Task: estimate the GW (G₀W₀@r2SCAN) result for Pb5HgS3Te3 (P3m1).
Answer: calculated min. direct gap 1.073 eV and median photon energy hν for optical transitions 2.651 eV

Task: estimate the PBEsol result for GeO2 (C2/m, #12) (+1% axial strain along [001] at fixed cross-section).
Answer: calculated min. direct gap 3.505 eV
When unstrained GeO2 (rutile, P42/mnm) is measured, the band gap is 4.68 eV (10 K, optical absorption).